Simulation summary

We ran r²SCAN+rVV10 on the strontium tin oxide SrSnO<sub>3</sub> in Cmcm and found that its theoretical widest DOS gap near the Fermi level E<sub>F</sub> is 3.111 eV and its theoretical ε(lowest unoccupied) − ε(highest occupied) is 3.111 eV. Experimentally, SrSnO3 (orthorhombic, Pnma) has an optical gap of 3.88 eV (powder, UV-Vis reflectance). We ran GGA-PBEsol on Na4MoN2O2 in P-1 and found that its theoretical widest DOS gap near the Fermi level E<sub>F</sub> is 2.219 eV and its theoretical ε(lowest unoccupied) − ε(highest occupied) is 2.219 eV. We ran optB86b-vdW on a H dopant on an O site (HO) in alpha-cristobalite SiO<sub>2</sub> (1 of 32 replaced) and found that its theoretical widest DOS gap near the Fermi level E<sub>F</sub> is 3.071 eV and its theoretical ε(lowest unoccupied) − ε(highest occupied) is 1.418 eV. Experiment gives undoped SiO2 (quartz, P3121) a band gap of 9.0 eV (approximate). We ran GGA-PBEsol on a Pb dopant on an In site (PbIn) in In<sub>2</sub>GeSiO<sub>7</sub> in Cm (1 of 6 replaced) and found that its theoretical widest DOS gap near the Fermi level E<sub>F</sub> is 1.554 eV and its theoretical ε(lowest unoccupied) − ε(highest occupied) is 0.000 eV. When B substituting for C (site 2 of 4) in NaC4N3 in P-1 (6.25% B) is calculated with evGW0@r²SCAN, the theoretical widest DOS gap near the Fermi level E<sub>F</sub> is 4.250 eV and the theoretical ε(lowest unoccupied) − ε(highest occupied) is 2.823 eV. When the gallium bismuth telluride GaBiTe<sub>2</sub> in R-3m is calculated with r²SCAN, the theoretical widest DOS gap near the Fermi level E<sub>F</sub> is 0.330 eV and the theoretical ε(lowest unoccupied) − ε(highest occupied) is 0.330 eV. When Zn<sub>2</sub>GeO<sub>4</sub> in R-3 is calculated with DFT-LDA, the theoretical widest DOS gap near the Fermi level E<sub>F</sub> is 2.061 eV and the theoretical ε(lowest unoccupied) − ε(highest occupied) is 2.061 eV. Measurements on Zn2GeO4 (R-3) find a band gap of 4.68 eV. When Mn substituting for Na in NaLaNiWO6 in P21/m (1 in 4) is calculated with HSE, the theoretical widest DOS gap near the Fermi level E<sub>F</sub> is 3.495 eV, the theoretical ε(lowest unoccupied) − ε(highest occupied) is 0.000 eV, the net spin magnetisation per cell is 12 Bohr magnetons and the maximum spin magnetic moment on a single atom is 4.424 Bohr magnetons. When a P dopant on an As site (PAs) (site 4 of 8) in indium gallium arsenide In<sub>5</sub>Ga<sub>3</sub>As<sub>8</sub> in Pm (1 of 16 replaced) is calculated with HSE12s, the theoretical widest DOS gap near the Fermi level E<sub>F</sub> is 0.715 eV and the theoretical ε(lowest unoccupied) − ε(highest occupied) is 0.715 eV. We ran HSE on a W dopant on a Nb site (WNb) in lithium scandium niobium oxide LiSc<sub>2</sub>NbO<sub>6</sub> in R3 (1 of 4 replaced) and found that its theoretical widest DOS gap near the Fermi level E<sub>F</sub> is 3.615 eV, its theoretical ε(lowest unoccupied) − ε(highest occupied) is 1.608 eV and its net spin magnetisation per cell is 1 Bohr magnetons. We ran r²SCANh on a Ru dopant on a Si site (RuSi) in chalcopyrite MgSiP<sub>2</sub> (1 of 10 replaced) and found that its theoretical widest DOS gap near the Fermi level E<sub>F</sub> is 1.351 eV and its theoretical ε(lowest unoccupied) − ε(highest occupied) is 1.351 eV. When undoped MgSiP2 (chalcopyrite, I-42d) is measured, the band gap is 2.34 eV (UV-vis-NIR transmittance). We ran optB88-vdW on GeSi<sub>2</sub> in Pm and found that its theoretical widest DOS gap near the Fermi level E<sub>F</sub> is 0.616 eV and its theoretical ε(lowest unoccupied) − ε(highest occupied) is 0.616 eV.